Calculated properties

ZrNbCN in P4/mmm, tetragonal, 1 + 1 superlattice | r2SCAN meta-GGA | density of states N(E) averaged over approximately EF ± 0.4 eV 0.362 states/eV per atom
PdAuCu2Sn4 in Pmm2, orthorhombic, 2 + 2 superlattice | DFT (PBE) | density of states N(E) averaged over approximately EF ± 0.4 eV 0.379 states/eV per atom
A15 Nb3Sn in Pm-3n | LAK (remark: doubtful) | density of states N(E) averaged over approximately EF ± 0.4 eV 1.012 states/eV per atom
VCrMo2N4 in P-3m1, trigonal, 1 + 1 superlattice | DFT (PBEsol) (remark: doubtful) | volume 9.0 Å³ per atom
WS2, nanosheet | PBE+D3(BJ) | EA 3.72 eV
WMoSe2S2 in P-6m2, hexagonal, 2 + 2 superlattice | PBE+D3(BJ) | mh* (harmonic average over directions) 0.753 m_e | G_Hill 45.85 GPa | Hill-averaged Young's modulus 109.7 GPa | elastic stiffness coefficient c11 218.1 GPa | elastic stiffness coefficient c12 45.38 GPa | elastic stiffness coefficient c13 11.76 GPa
CsRbCu2S4 in Amm2, 3 + 3 superlattice | r2SCAN meta-GGA | formation energy per atom -0.69 eV/atom
ordered GeS0.5Se0.5 in Pmc2_1, orthorhombic | HSE06@PBE | calculated Eg 1.72 eV [experiment: GeS0.5Se0.5 (alloy, Pnma): band gap = 1.38 eV (polarised absorption and photoreflectance)]
FeNiB2 in Amm2, orthorhombic | PET-OMat-S (machine-learned potential) | formation energy per atom -0.30 eV/atom
InI in Cmcm | r2SCAN meta-GGA | formation energy per atom -0.66 eV/atom [experiment: formation enthalpy = -116.3 kJ/mol (298 K)]
BaSrMoWO6 in P4mm, tetragonal, 1 + 1 superlattice | r2SCAN meta-GGA | density of states N(E) averaged over approximately EF ± 0.4 eV 0.349 states/eV per atom
ScGaS3, nanosheet, two layers, parallel, S over S | PBE+D3(BJ) (remark: doubtful: the k-mesh, or the interpolation on it, may be too coarse) | vacuum work function 3.86 eV
InGaS2, sheet, two layers, parallel, S over In | HSE06@PBE | calculated minimum direct band gap 2.224 eV
GaSb, sheet, two layers, turned 180°, Sb over Ga | r2SCAN+D3(BJ) | density of states N(E) averaged over approximately EF ± 0.2 eV 0.387 states/eV per atom | bilayer binding energy 0.424 J/m^2
SrCaFe2O4 in P4/mmm, tetragonal, 1 + 1 superlattice | r2SCAN meta-GGA | density of states N(E) averaged over approximately EF ± 0.4 eV 0.310 states/eV per atom | spin polarization P close to the Fermi level -63.76 % | maximum local spin moment 3.275 μB
InGaSe2, sheet, two layers, turned 180°, Se over In | PBE0@PBE | calculated minimum direct band gap 2.403 eV
BiSbSeTe2, sheet, two layers, turned 180°, Te over Sb | optB86b-vdW (remark: doubtful) | ionisation energy 5.04 eV
SnTe2, nanosheet, two layers, parallel, Te over a deeper Te | PBE+D3(BJ) (remark: doubtful) | separation of the outermost nuclei along the surface normal 9.301 angstrom | centre-to-centre interlayer spacing 5.799 angstrom
NiPdGeSi in Pm, 1 + 1 superlattice | DFT (PBE) | formation energy per atom -0.41 eV/atom
CoO2, nanosheet | rev-vdW-DF2 | calculated Eg 0.00 eV
alpha-Mg3Sb2 | DFT (PBEsol) | volume 25.8 Å³ per atom [experiment: volume = 26.18 Å³/atom (diffraction)]
GaZnSb in F-43m, cubic | MACE-MPA-0 (machine-learned potential) | formation energy per atom 0.15 eV/atom
ordered GeTe0.5S1.5 in C2, monoclinic | DFT-LDA (remark: doubtful: it includes the strain energy of another functional's geometry) | formation energy per atom -0.25 eV/atom
MoS2, nanosheet | WC | calculated minimum direct band gap 1.786 eV
MoSeTe, nanosheet | r2SCAN meta-GGA (remark: doubtful) | EA 4.22 eV
Na2Ag2TeSe in P4/nmm, tetragonal, 2 + 2 superlattice | DFT (PBEsol) | elastic stiffness coefficient c44 13.25 GPa
M'-YTaO4 in P2/c | SCAN (remark: doubtful) | effective mass of electrons 1.74 m_e
B3 ZnO | DFT (PBEsol) | volume 11.8 Å³ per atom [experiment: ZnO (P63mc): volume = 11.90 Å³/atom (293 K, diffraction)]
Mn2CoNiSi2 in P-6m2, hexagonal, 1 + 1 superlattice | PET-OMat-S (machine-learned potential) | formation energy per atom -0.44 eV/atom
CuZnO2 in P3m1, trigonal | DFT (PBE) | volume 12.1 Å³ per atom
CoI2, nanosheet, two layers, turned 180°, I over I | rev-vdW-DF2 | magnetic moment per atom 0.33 μB/atom
FeB in Pnma, orthorhombic | DFT (PBEsol) | length of lattice vector a 5.318 angstrom | length of lattice vector b 2.939 angstrom | c-axis length 3.958 angstrom | D_calc 7.156 g/cm3 | average nearest-neighbor distance 1.955 angstrom | average distance from Fe to its 7 nearest neighbors 2.120 angstrom [experiment: a = 5.493 Å (polycrystal, XRD, on the paper's own axes), density = 6.706 g/cm³ (X-ray)]